First-principles data

r2SCAN predicts that lithium manganese(III) oxide (LiMnO₂) in P2₁/c has a formation energy from the elements of -2.2 eV per atom. In the lab, LiMnO2 (Pmmn) shows a formation enthalpy of -839.4 kJ/mol (powder, 300 K). r2SCAN gives trirutile-type magnesium bismuthate a formation energy from the elements of -1.4 eV per atom. r2SCAN+rVV10 predicts that Pb₇Hg₃S₁₀ in C2/m has a formation energy from the elements of -0.5 eV per atom. r2SCAN predicts that La₄Si₂Bi in I4/mmm has a formation energy from the elements of -0.6 eV per atom.